DFT results

GGA-PBEsol gives rhombohedral Zr3PO in R3 (R3 order with 62% unlike pairs) an average volume per atom of 17.0 Å^3/atom. PET-OMat-S (machine-learned potential) predicts that rhombohedral In2B2Al3As7 in R3m (-3% biaxial strain in the (0001) plane) has an average volume per atom of 21.5 Å^3/atom. GGA-PBEsol predicts that Pd4CuIn5 in P3m1 has an average volume per atom of 18.1 Å^3/atom. HSE06+D3(BJ) gives C12H8AgN5O3 in C2 an average volume per atom of 11.1 Å^3/atom. Experiment gives it a volume of 11.46 Å³/atom (293 K, diffraction). HSE06+D3 predicts that monoclinic C6H4N2O4 in P2_1/c (at 1.5 GPa) has an average volume per atom of 9.6 Å^3/atom. Measurements on C6H4N2O4 (P21/c) at ambient pressure find a volume of 10.37 Å³/atom (90 K, diffraction). SevenNet-0 (machine-learned potential) predicts that cubic W4GaTe4Se4 in F-43m has an average volume per atom of 23.9 Å^3/atom. GGA-PBEsol gives hexagonal Ti5In3 in P6_3/mcm an average volume per atom of 18.5 Å^3/atom. r²SCAN predicts that zinc-blende cadmium selenide (+1.5% uniaxial strain along [111]) has an average volume per atom of 29.1 Å^3/atom. Experiment gives unstrained CdSe (P63mc) a volume of 28.05 Å³/atom (diffraction). PET-OMAD-S (machine-learned potential) predicts that cubic HfWMn4 in F-43m (+4.5% uniaxial strain along [111]) has an average volume per atom of 12.9 Å^3/atom. WC predicts that hexagonal AgZnAs in P6_3mc has an average volume per atom of 19.8 Å^3/atom. r²SCAN-L predicts that tetragonal PdIn2Br4Cl2 in I4/mmm (-1% uniaxial strain along [001]) has an average volume per atom of 28.3 Å^3/atom. PET-OMat-S (machine-learned potential) gives NaInO2 in I-42d (remark: doubtful: it relaxed to a cell whose proportions differ from the given one's by over 8%) an average volume per atom of 16.5 Å^3/atom. r²SCAN predicts that orthorhombic Zn3SeTe2 in C222 has an average volume per atom of 24.1 Å^3/atom. r²SCAN+D3(BJ) gives triclinic C4H8N10S8 in P-1 an average volume per atom of 13.5 Å^3/atom. SevenNet-l3i5 (machine-learned potential) gives Cu2ZnSnS4 in Pmn21 an average volume per atom of 20.4 Å^3/atom. Experiment gives Cu2ZnSnS4 (I-4) a volume of 20.02 Å³/atom (293 K, diffraction). PET-OMat-S (machine-learned potential) predicts that orthorhombic MnCr5 in Cmmm has an average volume per atom of 11.5 Å^3/atom. GGA-PBEsol gives trigonal MgZn5Se2Te4 in P3m1 (+0.75% uniaxial strain along [1-100]) an average volume per atom of 27.0 Å^3/atom. PBEsol+D3 gives tetragonal Ca2Sr2SiGe in P-4m2 (at 4.5 GPa) an average volume per atom of 29.1 Å^3/atom. r²SCAN predicts that orthorhombic Ru6Rh6CuNi3 in Fmm2 has an average volume per atom of 13.0 Å^3/atom. HSE predicts that ScAg5 in C2/m (+1% biaxial strain in the (010) plane) has an average volume per atom of 18.4 Å^3/atom. GGA-PBEsol gives hexagonal VCoGe in P6_3mc an average volume per atom of 12.6 Å^3/atom. SevenNet-l3i5 (machine-learned potential) predicts that BaSrZr2O6 in I-42m has an average volume per atom of 14.9 Å^3/atom. MACE-MPA-0 (machine-learned potential) predicts that hexagonal LaCo in P6_3/mmc has an average volume per atom of 22.4 Å^3/atom. r²SCAN gives Mg2Hg3SSe4 in R3m an average volume per atom of 27.5 Å^3/atom.